DFT results

We ran PBEsol+D3(BJ) on AsPN₂F₄ [Cm, no. 8] and found that its volume is 13 Å³/atom.
When Pd₃PtP₂Te₆ [P3̄m1, no. 164] is calculated with r²SCAN, the volume is 24 Å³/atom.
When rhombohedral As is calculated with LDA, the volume is 21 Å³/atom. As measured, it has a volume of 21.33 Å³/atom (78 K, diffraction).
When LaRh₄Hg [F4̄3m, no. 216] is calculated with BEEF-vdW, the volume is 19 Å³/atom.
When ordered Ta₀.₅Nb₀.₅Ru₃ [P4/mmm, no. 123] is calculated with HSE, the volume is 14 Å³/atom.
We ran LAK on cubic TiO and found that its volume is 10 Å³/atom. As measured, it has a volume of 9.11 Å³/atom (diffraction).
We ran SevenNet-l3i5 (machine-learned potential) on Gd2AgZn [P4/mmm] and found that its volume is 24 Å³/atom.
When Mn₂Co₂SiGe [P6̄m2, no. 187] is calculated with MACE-MPA-0 (machine-learned potential), the volume is 12 Å³/atom.
We ran r2SCAN+SOC on Zr2NbSb [P4/mmm] and found that its volume is 21 Å³/atom.
When W₃B₄ [Immm, no. 71] is calculated with MACE-MPA-0 (machine-learned potential), the volume is 10 Å³/atom.
When Pd₄As [P4̄2₁c, no. 114] is calculated with GGA-PBEsol, the volume is 15 Å³/atom.
We ran EAM (force field) on Fe5Pt4Pd [P2/m] and found that its volume is 13 Å³/atom.
When CrIn₂S₄ [Imma, no. 74] is calculated with PET-OMat-S (machine-learned potential), the volume is 22 Å³/atom.
When Zr4C2PSe [P-6m2] is calculated with r2SCAN+SOC, the volume is 16 Å³/atom.
When Ca6Sn2NF [Fm-3m] is calculated with r²SCAN, the volume is 23 Å³/atom.
We ran PET-OMAD-S (machine-learned potential) on Ti3GaC [P4/mbm] (remark: doubtful) and found that its volume is 14 Å³/atom.
We ran PET-OMat-S+D3(BJ) (machine-learned potential) on Sb₄S₂SeTe₃ [Cm, no. 8] and found that its volume is 28 Å³/atom.
When 4H-SiC [P6₃mc, no. 186] is calculated with GGA-PBEsol, the volume is 10 Å³/atom. Measurements on SiC (51-layer polytype, R3m) find a volume of 10.34 Å³/atom (diffraction).
When ordered In₀.₇₅Ga₀.₂₅Te [R3̄m, no. 166] is calculated with PET-MAD-S 1.6 (machine-learned potential), the volume is 29 Å³/atom.
When PtAg₂ [P3̄m1, no. 164] is calculated with r²SCAN, the volume is 16 Å³/atom.
When ZrTa₂MoS₈ [Pmm2, no. 25] is calculated with rVV10, the volume is 20 Å³/atom.
We ran vdW-DF-cx on Rb₂Li₄Br₅Cl [C2, no. 5] and found that its volume is 27 Å³/atom.
We ran HSE on HfSc₂Ru₄In [C2/m, no. 12] and found that its volume is 16 Å³/atom.
We ran MACE-MPA-0 (machine-learned potential) on Zr₂TiGeO₈ [Cmmm, no. 65] and found that its volume is 12 Å³/atom.